Simulation summary

We ran GW (G₀W₀@PBEsol) on SiO2 [Fd-3m] and found that its theoretical direct band gap is 8.623 eV. In the lab, SiO2 (P42/mnm) shows an optical gap of 8.75 eV (single crystal, 290 K, optical absorption threshold). We ran PET-MAD-S 1.6 (machine-learned potential) on ScMgS2I [I-4m2, #119] and found that its cell volume per atom is 26.8 A^3/atom.